With DFT-PBEsol, we obtain for ZrNiSn half-Heusler a Hill-averaged Poisson ratio of 0.253, a polycrystalline longitudinal elastic wave velocity vl of 5.492 km s⁻¹, an isotropic aggregate VS of 3.158 km s⁻¹ and a θD from the mean sound velocity of 393.9 K. Experimentally, it has a Poisson's ratio of 0.262 (half-Heusler, polycrystal, PECS sintered) and a Debye temperature of 398 K (from elastic constants, speeds of sound).

With DFT-PBEsol, we obtain for Sr2GaTaO6 [I4/m] a cell volume per atom of 12.2 Å³ per atom. In experiments on it, the volume is 12.27 Å³/atom (298 K, diffraction).

Calculations on ordered Ge0.25Si0.75O2 [#12] with HSE03 yield a calculated lowest direct band-gap energy E_dir of 5.294 eV.

With PBE+D3(BJ), we obtain for an atomically thin sheet of ordered In0.5Ga0.5S (remark: doubtful) an ionization potential (IP) of 6.18 eV.

Calculations on ordered In0.5Ga0.5As [#8] with PBE+D3 yield an E_form of -0.29 eV/atom.

With DFT (LDA), we obtain for ordered W0.5Mo0.5N [#25] ((010)-plane biaxial strain: +1%) a lattice parameter a of 2.857 Å, a b of 2.812 Å, a unit-cell parameter c of 4.959 Å, a D_calc of 12.83 g/cm3, an avg. NN distance rNN of 2.155 Å and a shortest N nearest-neighbour distance of 2.142 Å.

With MACE-MPA-0 (machine-learned potential), we obtain for BeZnSeTe [P3m1] (+3% biaxial strain in the (0001) plane) a strain energy Es of 14.93 meV/atom and an average in-plane normal stress (+ tensile, − compressive) of 3.321 GPa.

With DFT-PBEsol, we obtain for ordered Ge0.5Si0.5C [#160] ((11-20)-plane biaxial strain: +0.5%) a lattice parameter a of 3.166 Å, a unit-cell parameter c of 15.54 Å, a D_calc of 4.623 g/cm3, an avg. NN distance rNN of 1.910 Å, a shortest Ge nearest-neighbour distance of 1.951 Å and a distance from germanium to the furthest atom in its first coordination sphere of 1.997 Å.

With DFT-PBE, we obtain for Mo1 Nb1 Te3 [#11] a mean density of states in a window of roughly ±0.2 eV centred on EF of 0.553 states/eV per atom.

With DFT (LDA), we obtain for ordered Sn0.125Si0.875 [#25] a cell volume per atom of 21.0 Å³ per atom.

With PBE+D3(BJ), we obtain for HfSnS4 [P-3m1] a lowest q = 0 optical phonon frequency ν_opt (minus sign if imaginary) of 26.16 cm^-1.

Calculations on ordered Sn0.25Si0.25Ge0.5 [#115] ((100)-plane biaxial strain: -0.75%) with DFT-PBE yield a unit-cell parameter c of 5.889 Å, a D_calc of 4.781 g/cm3, an avg. NN distance rNN of 2.503 Å, a shortest Ge nearest-neighbour distance of 2.457 Å, a distance from germanium to the furthest atom in its first coordination sphere of 2.634 Å and a strain perpendicular to the (100) plane of 0.400 %.

Calculations on C1 Hf1 N1 W1 [#156] with PET-OMAD-S (machine-learned potential) yield a cell volume per atom of 11.0 Å³ per atom.

Calculations on β-NaS [P63/mmc] with DFT-HSE06 yield a calculated electronic band gap of 2.37 eV.

With DFT-r2SCAN, we obtain for beta-LiAl [Fd-3m] (remark: without LO-TO splitting) a highest optical phonon frequency at Γ of 364 cm^-1.

With MACE-MPA-0+D3(BJ) (machine-learned potential), we obtain for BiSb3Se4Te2 [Pm] (-3% biaxial strain in the (001) plane) a cell volume per atom of 27.8 Å³ per atom.